Computed values

When the Cl–Si–O–Si(NH)(NH)–Br surface dimer (strain ε = +2%) is calculated with VASP (PBE, half hole), the O 1s binding energy shift is -0.69 eV and the right-atom Si 2p BE shift is 2.55 eV.

In experiments on LiYF4 (I41/a), the volume is 11.93 Å³/atom (diffraction). When tetragonal lithium yttrium tetrafluoride is calculated with r2SCAN+rVV10, the cell volume per atom is 11.8 Å^3/atom.